First-principles data

According to rigid-ion Morse (force field), monoclinic ordered Mg0.125Zn0.875O (space group Cm) (biaxial ε∥ = +1.6%, (100) plane) has an average volume per atom of 11.8 Å³ per atom.
At the DFT-PBEsol level, tetragonal Cr8Co intermetallic (space group I4/mmm) (+1.2% uniaxial strain parallel to [100]) shows an average volume per atom of 11.2 Å³ per atom.
At the SOGGA11 level, orthorhombic In6PAs5 (space group C222) (biaxial ε∥ = +1%, (100) plane) shows an average volume per atom of 28.7 Å³ per atom.
According to PET-OMat-S (machine-learned potential), NiZnAs (space group F-43m) has an average volume per atom of 15.3 Å³ per atom.
According to EAM (force field), hexagonal Co7Ag intermetallic (space group P-6m2) (+2.4% uniaxial strain parallel to [11-20]) has an average volume per atom of 12.1 Å³ per atom.
At the DFT-PBEsol level, monoclinic KLiCdO2 (potassium lithium cadmium oxide) (space group C2/m) shows an average volume per atom of 15.1 Å³ per atom.
At the DFT-r2SCAN level, hexagonal SrLiSb (strontium lithium antimonide) (space group P6_3/mmc) shows an average volume per atom of 28.2 Å³ per atom. Experimentally, SrLiSb (Pnma) has a volume of 27.29 Å³/atom (diffraction).
At the rev-vdW-DF2 level, AuGeSb (space group F-43m) (+3% uniaxial strain along [110]) shows an average volume per atom of 23.8 Å³ per atom.
At the DFT-PBEsol level, orthorhombic TiNiSi (-2% uniaxial strain parallel to [100]) shows an average volume per atom of 12.7 Å³ per atom. Experiment gives unstrained TiNiSi (Pnma) a volume of 13.19 Å³/atom (diffraction).
According to rev-vdW-DF2, trigonal ZrP2O6H2 (space group P-3m1) (biaxial ε∥ = +0.8%, (0001) plane) has an average volume per atom of 12.7 Å³ per atom. Experiment gives unstrained ZrP2O6H2 (P-3m1) a volume of 12.89 Å³/atom (diffraction).
At the PET-MAD-S 1.6 (machine-learned potential) level, orthorhombic ZrNbHg6 intermetallic (space group Amm2) shows an average volume per atom of 20.7 Å³ per atom.
At the MACE-MPA-0 (machine-learned potential) level, monoclinic Sr2BiNbO6 (strontium bismuth niobium oxide) (space group C2/m) shows an average volume per atom of 15.4 Å³ per atom.
According to PET-OMat-S (machine-learned potential), tetragonal Ta2Si (tantalum silicide) (space group I4/mmm) has an average volume per atom of 16.6 Å³ per atom.
At the SOGGA level, Pb2Lu2O5 (space group P4/mmm) shows an average volume per atom of 15.9 Å³ per atom.
According to PET-MAD-S 1.6 (machine-learned potential), cubic Ir7Hg intermetallic (space group Fm-3m) (biaxial ε∥ = -1.5%, (111) plane) has an average volume per atom of 14.5 Å³ per atom.
According to DFT-PBEsol, orthorhombic Mo3RuIrPt intermetallic (space group Amm2) (-2.4% uniaxial strain parallel to [001]) has an average volume per atom of 14.5 Å³ per atom.
According to SG4, orthorhombic TiRhPtCu intermetallic (space group Pmmm) (at 1.5 GPa) has an average volume per atom of 13.5 Å³ per atom.
At the SevenNet-l3i5 (machine-learned potential) level, rhombohedral Cu5InF8 (copper indium fluoride) (space group R-3m) shows an average volume per atom of 13.5 Å³ per atom.
At the DFT-r2SCAN level, tetragonal MgZn4STe4 (space group I-4m2) shows an average volume per atom of 27.5 Å³ per atom.
At the MACE-MPA-0 (machine-learned potential) level, NbIr2 (space group C2/m) shows an average volume per atom of 15.5 Å³ per atom.
At the HISS level, orthorhombic Cu3Mo13 intermetallic (space group Amm2) shows an average volume per atom of 14.8 Å³ per atom.
At the PET-MAD-S 1.6+D3(BJ) (machine-learned potential) level, monoclinic C16F8I2 (space group P2_1/c) (at 2 GPa) shows an average volume per atom of 13.4 Å³ per atom. Measurements on C16F8I2 (P21/c) at ambient pressure find a volume of 15.33 Å³/atom (123 K, diffraction).
According to DFT-PBEsol, hexagonal TeSe (space group P6_3mc) has an average volume per atom of 42.5 Å³ per atom.
According to PET-OMat-S (machine-learned potential), monoclinic Na2AuBi3ZrS8 (space group C2/m) has an average volume per atom of 25.4 Å³ per atom.